Computed values

Be (P6₃/mmc) was studied in r²SCAN, where its ρλ along the c-axis equals 25.62 10⁻¹⁶ Ω m².
In experiments on PbTiO3 (P4mm) at ambient pressure, the Debye temperature is 337 K (polycrystal, calorimetric, specific heat). PbTiO3 (P4mm) (at 12 GPa) was studied in GGA-PBEsol, where its elastic Debye temperature θ_D equals 473.2 K.
Within GGA-PBEsol, Ba2SeO (P4/mmm) (remark: doubtful) is found to have a directional harmonic mean hole mass ⟨1/m_h*⟩⁻¹ of 1.148 m₀.
Zr3NbN4 (Pm-3m) was studied in r²SCAN, where its volume per atom equals 11.7 Å³/atom.
Measurements on CuAl (C2/m) find a band gap of 0 eV (metallic, no gap). Within GGA-PBEsol, CuAl (P2/m) is found to have a theoretical band gap E_g of 0.00 eV.
In the lab, unstrained KZnAs (P63/mmc) shows a volume of 26.43 Å³/atom (diffraction). KZnAs (P6₃/mmc) (+0.5% uniaxial strain along [0001]) was studied in GGA-PBEsol, where its volume per atom equals 25.9 Å³/atom.
V₃NbN₄ (P4/mmm) was studied in GFN1-xTB (tight binding), where its volume per atom equals 8.0 Å³/atom.
NiCu₃ (P4/mmm) was studied in GGA-PBEsol, where its ρλ figure of merit for basal-plane transport equals 6.548 10⁻¹⁶ Ω m² and its ρλ along the c-axis equals 8.217 10⁻¹⁶ Ω m².
In the lab, InN (P63mc) shows an electron mobility of 3200 cm²/(V s) (wurtzite, 298 K, low doping), an electron mobility of 3100 cm²/(V s) (300 K, Hall mobility, relatively pure samples) and a hole mobility of 30 cm²/(V s) (wurtzite, 300 K). Within PBEsol on HSE06 bands+SOC, w-InN is found to have a μ_n (directional avg., T = 300 K) of 4897 cm²/(V s), a mobility of electrons within the basal plane at T = 300 K of 5119 cm²/(V s), an electron mobility μ_e in the c direction at 300 K of 4451 cm²/(V s), an isotropically averaged hole mobility (T = 300 K) of 51.41 cm²/(V s), a basal-plane hole mobility at 300 K of 56.56 cm²/(V s) and a hole mobility along the c axis at 300 K of 41.12 cm²/(V s).
As measured, LiCl (Fm-3m) has a bulk modulus of 31.68 GPa (NaCl structure, 298 K, from single-crystal elastic constants). Within GGA-PBE, B1 LiCl is found to have a bulk modulus B of 32 GPa.
Within GGA-PBEsol, TiRu (Pm3̄m) (on the lattice of VRu) is found to have an electron-phonon coupling parameter of 0.140 and an electronic mean free path ℓ at 300 K of 37.35 nm.
Within mBJ, ordered AlP₀.₅As₀.₅ (P4̄m2) (+1.5% biaxial strain in the (001) plane) is found to have a theoretical band gap E_g of 2.03 eV.